Relaxed structures from a DFT study of AlN (P63mc) with Se on 1.39% of the N sites (6.7×10²⁰ cm⁻³); periodic array of neutral dopants, at the undoped r2SCAN lattice

They can include metastable forms, forms that only their symmetry keeps from distorting, and reference structures, such as a clean host or a free molecule. Many lattices were held, and may come from another functional.

A doped cell (72 Al, 71 N and 1 Se atoms, net moment 1 μB), relaxed in r2SCAN on the undoped crystal's lattice:
144
Lattice="9.3212 -5.3816 0 0 -10.7632 0 0 0 -14.9372" pbc="T T T"
Al 4.672 -11.659 -14.929
Al 6.214 -8.949 -14.92
Al 0.007 -3.578 -14.929
Al 3.124 -3.598 -14.92
Se 9.23 -14.404 -13.056
N 6.142 -14.288 -13.087
N 7.786 -6.372 -13.087
N 4.576 -6.327 -13.083
N 4.672 -11.645 -13.023
N 7.739 -11.574 -13.032
N 3.151 -8.99 -13.033
N 6.209 -8.924 -13.022
N 1.557 -6.23 -13.033
N 0.019 -3.586 -13.023
N 3.144 -3.615 -13.022
N 1.614 -0.965 -13.032
Al 6.221 -12.546 -12.441
Al 4.711 -9.856 -12.435
Al 7.748 -9.79 -12.436
Al 3.076 -7.193 -12.439
Al 6.171 -7.107 -12.409
Al 4.698 -4.557 -12.409
Al 1.588 -4.446 -12.435
Al 0.013 -1.794 -12.441
Al 3.163 -1.849 -12.436
Al 9.304 -12.247 -12.32
Al 1.814 -10.036 -12.32
Al 7.309 -4.749 -12.259
N 6.218 -12.563 -10.528
N 1.593 -9.887 -10.476
N 4.663 -9.873 -10.53
N 7.765 -9.865 -10.531
N 3.099 -7.18 -10.529
N 6.205 -7.208 -10.487
N 9.318 -7.169 -10.528
N 0.001 -7.131 -10.476
N 1.549 -4.48 -10.53
N 4.628 -4.477 -10.487
N 3.107 -1.797 -10.531
N 7.75 -4.495 -10.429
Al 4.66 -11.666 -9.946
Al 7.747 -11.648 -9.908
Al 0.004 -8.967 -9.949
Al 3.133 -8.962 -9.907
Al 6.211 -8.983 -9.927
Al 9.316 -8.968 -9.946
Al 1.573 -6.26 -9.907
Al 4.663 -6.277 -9.938
Al 7.754 -6.301 -9.9
Al 3.094 -3.583 -9.927
Al 6.188 -3.589 -9.9
Al 1.554 -0.921 -9.908
N 4.656 -11.662 -8.048
N 7.762 -11.658 -8.021
N 0.009 -8.964 -8.041
N 3.114 -8.968 -8.02
N 6.212 -8.982 -8.032
N 9.318 -8.972 -8.048
N 1.559 -6.273 -8.02
N 4.657 -6.281 -8.038
N 7.768 -6.291 -8.011
N 3.095 -3.583 -8.032
N 6.204 -3.582 -8.011
N 1.552 -0.903 -8.021
Al 7.77 -15.247 -7.462
Al 6.205 -7.185 -7.455
Al 4.648 -4.488 -7.455
Al 6.205 -12.552 -7.445
Al 1.554 -9.866 -7.449
Al 4.665 -9.875 -7.447
Al 7.768 -9.862 -7.447
Al 0.001 -7.176 -7.449
Al 3.112 -7.173 -7.444
Al 1.548 -4.477 -7.447
Al 0 -1.805 -7.445
Al 3.11 -1.796 -7.447
N 7.77 -15.247 -5.553
N 3.114 -12.559 -5.558
N 6.208 -12.55 -5.558
N 4.664 -9.872 -5.558
N 7.769 -9.86 -5.558
N 3.108 -7.175 -5.557
N 6.206 -7.181 -5.562
N 1.55 -4.479 -5.558
N 4.652 -4.489 -5.562
N 0.003 -1.803 -5.558
N 9.32 -12.558 -5.546
N 1.552 -9.867 -5.546
Al 4.658 -11.659 -4.963
Al 7.759 -11.651 -4.984
Al -0.001 -8.97 -4.966
Al 3.117 -8.968 -4.984
Al 6.213 -8.971 -4.97
Al 1.56 -6.27 -4.984
Al 4.66 -6.279 -4.971
Al 7.765 -6.291 -4.995
Al 0 -3.591 -4.963
Al 3.105 -3.588 -4.97
Al 6.202 -3.584 -4.995
Al 1.557 -0.909 -4.984
N 4.657 -11.657 -3.072
N 7.753 -11.643 -3.097
N 3.126 -8.966 -3.097
N 6.214 -8.971 -3.078
N 1.566 -6.264 -3.097
N 4.659 -6.28 -3.079
N 7.766 -6.301 -3.106
N 0.001 -3.592 -3.072
N 3.106 -3.587 -3.078
N 6.194 -3.578 -3.106
N 1.562 -0.918 -3.097
N 0.002 -8.968 -3.036
Al 9.32 -12.502 -2.551
Al 1.6 -9.895 -2.551
Al 7.718 -4.513 -2.562
Al 6.213 -12.552 -2.497
Al 4.669 -9.866 -2.482
Al 7.764 -9.856 -2.482
Al 3.104 -7.177 -2.498
Al 6.209 -7.18 -2.494
Al 1.558 -4.477 -2.482
Al 4.654 -4.487 -2.494
Al 0.004 -1.798 -2.497
Al 3.114 -1.802 -2.482
N 9.316 -12.508 -0.666
N 1.593 -9.895 -0.666
N 7.721 -4.512 -0.688
N 6.224 -12.546 -0.605
N 4.669 -9.864 -0.584
N 7.768 -9.848 -0.584
N 3.082 -7.19 -0.606
N 6.205 -7.174 -0.606
N 1.559 -4.479 -0.584
N 4.657 -4.494 -0.606
N 0.015 -1.79 -0.605
N 3.123 -1.803 -0.584
Al 9.314 -14.355 -0.445
Al 7.766 -11.642 -0.006
Al 3.109 -8.978 -0.006
Al 1.548 -6.272 -0.006
Al 4.64 -6.291 -0.017
Al 7.769 -6.288 -0.02
Al 6.207 -3.582 -0.02
Al 1.569 -0.908 -0.006

A doped cell (72 Al, 71 N and 1 Se atoms, net moment 0.8 μB), relaxed in r2SCAN on the undoped crystal's lattice:
144
Lattice="9.3212 -5.3816 0 0 -10.7632 0 0 0 -14.9372" pbc="T T T"
Al 6.214 -8.969 -14.927
Al 3.107 -3.588 -14.927
Se 0 -8.969 -13.056
N 4.682 -11.673 -13.038
N 7.728 -11.602 -13.047
N 3.177 -8.964 -13.047
N 6.214 -8.969 -13.026
N 4.639 -6.291 -13.038
N 7.738 -6.342 -13.047
N 1.593 -6.221 -13.047
N 0 -3.563 -13.038
N 3.107 -3.588 -13.026
N 6.144 -3.582 -13.047
N 1.584 -0.96 -13.047
Al 3.143 -12.576 -12.429
Al 6.222 -12.562 -12.441
Al 4.696 -9.888 -12.429
Al 7.769 -9.825 -12.429
Al 3.099 -7.18 -12.441
Al 6.178 -7.195 -12.429
Al 4.626 -4.506 -12.429
Al 1.552 -4.444 -12.429
Al 0 -1.784 -12.441
Al 1.884 -10.057 -12.297
Al 0 -6.794 -12.297
Al 7.438 -4.675 -12.297
N 6.22 -12.561 -10.53
N 1.587 -9.886 -10.459
N 4.671 -9.866 -10.521
N 7.762 -9.857 -10.521
N 3.101 -7.179 -10.53
N 6.209 -7.185 -10.521
N 0 -7.137 -10.459
N 1.559 -4.476 -10.521
N 4.65 -4.484 -10.521
N 7.734 -4.504 -10.459
N 0 -1.787 -10.53
N 3.112 -1.803 -10.521
Al 4.661 -11.66 -9.943
Al 7.749 -11.642 -9.903
Al 0 -8.969 -9.943
Al 3.132 -8.962 -9.903
Al 6.214 -8.969 -9.926
Al 1.572 -6.261 -9.903
Al 4.66 -6.279 -9.943
Al 7.761 -6.304 -9.903
Al 0 -3.587 -9.943
Al 3.107 -3.588 -9.926
Al 6.189 -3.581 -9.903
Al 1.56 -0.922 -9.903
N 4.66 -11.66 -8.045
N 7.76 -11.655 -8.017
N 0 -8.969 -8.037
N 3.115 -8.965 -8.017
N 6.214 -8.969 -8.032
N 1.561 -6.274 -8.017
N 4.661 -6.278 -8.045
N 7.767 -6.287 -8.017
N 0 -3.589 -8.045
N 3.107 -3.588 -8.032
N 6.206 -3.584 -8.017
N 1.554 -0.906 -8.017
Al 1.553 -9.866 -7.451
Al 0 -7.176 -7.451
Al 7.768 -4.484 -7.451
Al 6.206 -12.552 -7.443
Al 4.668 -9.871 -7.448
Al 7.768 -9.858 -7.448
Al 3.115 -7.171 -7.443
Al 6.207 -7.179 -7.448
Al 1.553 -4.476 -7.448
Al 4.654 -4.489 -7.448
Al 0 -1.803 -7.443
Al 3.114 -1.798 -7.448
N 3.114 -12.56 -5.559
N 6.208 -12.554 -5.557
N 4.667 -9.871 -5.559
N 7.769 -9.859 -5.559
N 3.113 -7.172 -5.557
N 6.207 -7.178 -5.559
N 1.552 -4.477 -5.559
N 4.655 -4.49 -5.559
N 0 -1.801 -5.557
N 7.769 -15.247 -5.547
N 1.552 -9.866 -5.547
N 0 -7.177 -5.547
Al 4.658 -11.659 -4.965
Al 7.759 -11.651 -4.987
Al 0 -8.969 -4.965
Al 3.119 -8.967 -4.987
Al 6.214 -8.969 -4.97
Al 1.562 -6.27 -4.987
Al 4.663 -6.277 -4.965
Al 7.764 -6.29 -4.987
Al 0 -3.59 -4.965
Al 3.107 -3.588 -4.97
Al 6.202 -3.585 -4.987
Al 1.557 -0.909 -4.987
N 4.658 -11.659 -3.075
N 7.752 -11.645 -3.1
N 3.128 -8.964 -3.1
N 6.214 -8.969 -3.077
N 1.569 -6.264 -3.1
N 4.663 -6.277 -3.075
N 7.762 -6.299 -3.1
N 0 -3.591 -3.075
N 3.107 -3.588 -3.077
N 6.194 -3.582 -3.1
N 1.559 -0.918 -3.1
N 0 -8.969 -3.034
Al 1.602 -9.894 -2.555
Al 0 -7.119 -2.555
Al 7.719 -4.513 -2.555
Al 6.212 -12.556 -2.5
Al 4.669 -9.867 -2.487
Al 7.764 -9.858 -2.487
Al 3.109 -7.175 -2.5
Al 6.209 -7.182 -2.487
Al 1.557 -4.477 -2.487
Al 4.652 -4.486 -2.487
Al 0 -1.796 -2.5
Al 3.112 -1.801 -2.487
N 1.598 -9.892 -0.672
N 0 -7.124 -0.672
N 7.724 -4.51 -0.672
N 6.224 -12.563 -0.606
N 4.669 -9.872 -0.591
N 7.768 -9.856 -0.591
N 3.097 -7.181 -0.606
N 6.205 -7.18 -0.591
N 1.553 -4.475 -0.591
N 4.652 -4.49 -0.591
N 0 -1.782 -0.606
N 3.116 -1.798 -0.591
Al 0 -8.969 -0.449
Al 4.673 -11.667 -0.001
Al 7.765 -11.651 -0.012
Al 3.116 -8.972 -0.012
Al 1.556 -6.27 -0.012
Al 4.648 -6.286 -0.001
Al 7.761 -6.285 -0.012
Al 0 -3.574 -0.001
Al 6.205 -3.59 -0.012
Al 1.56 -0.903 -0.012
